Computed values

* SrScAgTe3 in Cmcm: GGA-PBEsol (remark: doubtful: the gap is so narrow that the bands may be inverted) harmonic average of the effective mass of holes over crystal directions 0.234 m₀
* La₂Ru₃Ni in #166: r²SCAN unit-cell parameter a 5.299 Å, c 13.47 Å
* K2NaInBr4 in P2/m, Pb substituting for In, 1 in 4: GGA-PBEsol ΔE_sub 1.2 eV
* BaLa₂ZnO₅ in #140: GW (G0W0@PBEsol) computed maximum gap around the Fermi energy 4.892 eV, computed highest occupied to lowest unoccupied eigenvalue gap 4.892 eV [lab value: optical gap 4.7 eV (roughly, from a Tauc plot for an indirect gap, at an unstated temperature, by diffuse reflectance, on a powder)]
* MgPtPd₄ in #65: EAM (force field) volume per atom 15 Å³/atom
* SnBiSe₃ in #11, (0 1 0) facet, 8.1 Å slab: HSE computed band gap 1.5 eV
* CoPt₃ in #139, iridium substitutional on cobalt, 1-in-8 replacement: r²SCAN mean density of states in a window of roughly ±0.4 eV centred on EF 1.008 states/eV per atom, spin polarisation of the electronic states near the Fermi level -19.26 %, total spin moment per cell 22.83 μ_B, maximum spin magnetic moment on a single atom 2.242 μ_B
* 2H-NbS₂, cerium substitutional on niobium, 5.56% Ce doping: rev-vdW-DF2 (remark: doubtful: a reported test of magnetic order or of stability may not show what is said of it) mean density of states in a window of roughly ±0.4 eV centred on EF 0.706 states/eV per atom
* LiRuF₆ in #149, neutral interstitial xenon, supercell size: 24 atoms: M11 computed highest occupied to lowest unoccupied eigenvalue gap 7.678 eV, total spin moment per cell 7 μ_B, maximum spin magnetic moment on a single atom 2.512 μ_B
* La2IrPd in Fm-3m, (110) surface, 10.1 Å film: SOGGA computed band gap 0.0 eV
* InSn₃ in #139, cadmium substitutional on indium, 1-in-9 replacement: LDA mean density of states in a window of roughly ±0.4 eV centred on EF 0.498 states/eV per atom
* MoPt₂Cu in #123, niobium substitutional on molybdenum, 1-in-8 replacement: HSE ΔE_sub -1.1 eV
* Sr3CaAl8 in P3m1, neutral Sr vacancy (next to 12 Al and 4 Sr), 36-atom cell: r²SCAN average outward displacement of the defect's nearest neighbors -0.026 Å, maximum host-atom displacement 0.227 Å
* Li2CN2 in I4/mmm, (100) surface, 3.7 Å film: r²SCAN conduction band minimum below the vacuum level 1.0 eV
* TiPdSi in #62, manganese substitutional on titanium, 12.5% Mn doping: r²SCAN unit-cell parameter a 6.314 Å, b-axis lattice constant 3.775 Å, c 7.395 Å, avg. dopant–NN distance (15 neighbors) 2.944 Å, atomic volume change ΔΩ/Ω0 -0.053 %
* Ag₂V₃S₆Te in #189, (10-10) facet, 14.1 Å slab: SG4 mean density of states in a window of roughly ±0.2 eV centred on EF 0.329 states/eV per atom
* Fr₂NiCl₆ in #225, (1 1 0) facet, 10.9 Å slab: r²SCAN conduction band minimum below the vacuum level 6.1 eV
* In₂Te₅ in #12: r2SCAN+D3(BJ) volume per atom 35 Å³/atom [lab value: In2Te5 (C2/c): volume 35.19 Å³/atom (diffraction)]
* Ni3Sn-type Ti₃In, palladium substitutional on indium, 1-in-6 replacement: GGA-PBEsol mean density of states in a window of roughly ±0.4 eV centred on EF 1.327 states/eV per atom
* Y₆SiAs₂Se₃ in #12, neutral missing selenium atom (site 2 of 2), supercell size: 36 atoms: GGA-PBEsol mean density of states in a window of roughly ±0.4 eV centred on EF 0.310 states/eV per atom
* In2SnBi2 in C2/m, Mg substituting for In (2-fold site), 1 in 12: BEEF-vdW (remark: doubtful) mean density of states in a window of roughly ±0.4 eV centred on EF 0.460 states/eV per atom
* Na₂BeGeCl₆ in #146: MACE-MPA-0 (machine-learned potential) GH 5.39 GPa, VRH Young's modulus 14.37 GPa, c11 26.08 GPa, c12 12.44 GPa, c13 9.73 GPa, c33 16.75 GPa
* Sc₄Li₂AlGa₃ in #38: WC computed band gap 0.0 eV
* Ti₂TaMoAl₈ in #25, iron substitutional on aluminum (site 3 of 8), 1-in-16 replacement: GGA-PBEsol ΔE_sub 0.1 eV
* WPd₆Zn in #123: r²SCAN mean density of states in a window of roughly ±0.4 eV centred on EF 0.420 states/eV per atom
* vacancy-ordered double perovskite K₂TiCl₆ in #225, (1 1 1) facet, 11.2 Å slab: GGA-PBEsol computed smallest valence-to-conduction band gap at the same k-point 2.183 eV
* MnFe5PtNi in Amm2: BEEF-vdW computed band gap 0.0 eV
* NbPt3Al2 in P4/mmm, (101) surface, 10.9 Å film: HSE mean density of states in a window of roughly ±0.2 eV centred on EF 0.344 states/eV per atom
* Zn3CdSTe3 in R3m: PET-OMat-S (machine-learned potential) transverse wave speed cT in a polycrystalline solid 1.949 km/s, elastic Debye temperature θD 212.0 K
* ScNbSi in #129: HSE03 mean density of states in a window of roughly ±0.4 eV centred on EF 0.663 states/eV per atom
* SrFe₂O₆ in #162: GGA-PBEsol bulk elastic modulus 113 GPa
* Ca₂Ga₂O₅ in #46, cobalt substitutional on gallium (4-fold site), 25% Co doping: SCAN total spin moment per cell 4 μ_B, maximum spin magnetic moment on a single atom 2.934 μ_B